DFT results

Formula  Space group  Case  Functional  Remark  Result  expt.
tetragonal Fe2PtMn  No. 139  -  DFT-PBEsol  not the ground state  theoretical density 11.76 g/cm^3; mean nearest-neighbor separation 2.534 angstrom; cell parameter a 3.584 angstrom; lattice parameter c 7.955 angstrom; ⟨d⟩ from the Mn site to its 12 NNs 2.629 angstrom  -
Al3NPSb  Cm  +0.5% uniaxial strain along [100]  PET-MAD-S 1.6 (machine-learned potential)  -  strain energy per atom 0.233 meV per atom; axial stress under uniaxial loading (tensile positive) 0.802 GPa  -
rhombohedral CdMgC2S6  No. 148  -  DFT-PBEsol  -  average electron effective mass 0.49 mₑ  -
cubic germanium telluride  No. 225  -  DFT-HSE06  -  computed minimum direct band gap 0.322 eV  -
monoclinic MnRhSb6  No. 12  -  PET-OMat-S (machine-learned potential)  -  modulus of rigidity (Hill average) 41.75 GPa; VRH-averaged elastic modulus E 101.8 GPa; polycrystalline Poisson's ratio ν (Hill average) 0.219; longitudinal wave velocity of the polycrystalline aggregate 4.030 km/s; shear sound speed (polycrystalline) 2.416 km/s; Debye temperature from elastic constants 269.4 K  -
trigonal ordered Sn0.25Si0.25Ge0.5  No. 156  +1.6% isotropic strain within the (0001) plane  DFT-PBE  -  out-of-plane strain ε_⊥ for the (0001) orientation -0.707 %  -
monoclinic ordered W0.25Mo0.75Te2  No. 6  -2% isotropic strain within the (001) plane  PBE+D3(BJ)  -  average volume per atom 24 A^3/atom  -
Y2RuAlO6  Fm-3m  -  DFT-PBEsol  -  magnetic moment 0.0 μB per atom  -
trigonal PtSSe  No. 156  under uniaxial strain of +1% in the [1-100] direction  PBE+D3(BJ)  -  density of states within about 0.4 eV of the Fermi energy 0.211 states/eV per atom; strain energy per atom 0.837 meV per atom; axial stress under uniaxial loading (tensile positive) 1.502 GPa  -
Hf2Zr2C3N  R3m  +3% uniaxial strain along [0001], other dimensions held  AM05  -  density of states within about 0.2 eV of the Fermi energy 0.172 states/eV per atom  -
lead bromide (PbBr2)  -  free-standing 2D crystal  PET-OMat-S (machine-learned potential)  without LO-TO splitting  maximum zone-center phonon frequency (no LO-TO splitting) 133 cm⁻¹  -
Cu4InGa3O8  P-3m1  +2.25% shear strain between [11-20] and [0001]  DFT-PBEsol  doubtful  reciprocal of the direction-averaged inverse hole effective mass 3.189 mₑ  -
Ti2HfMoC4  P2/m  -  PET-OMat-S (machine-learned potential)  -  average volume per atom 11 A^3/atom  -
Sr2PbTiO6  Amm2  -  DFT-PBEsol  -  reciprocal of the direction-averaged inverse hole effective mass 1.363 mₑ  -
B1 zirconium carbide  -  -  PW91  -  average volume per atom 13 A^3/atom  volume = 12.98 Å³/atom (298 K, diffraction)
tetragonal mercurous bromide (HgBr)  No. 139  -  r²SCAN+D3(BJ)  -  cell parameter a 4.643 angstrom; lattice parameter c 11.29 angstrom; theoretical density 7.651 g/cm^3; mean nearest-neighbor separation 2.589 angstrom; closest interatomic contact involving mercury 2.589 angstrom  a = 4.65, c = 11.12 Å (calomel type (D3_1)), density = 7.51 g/cm³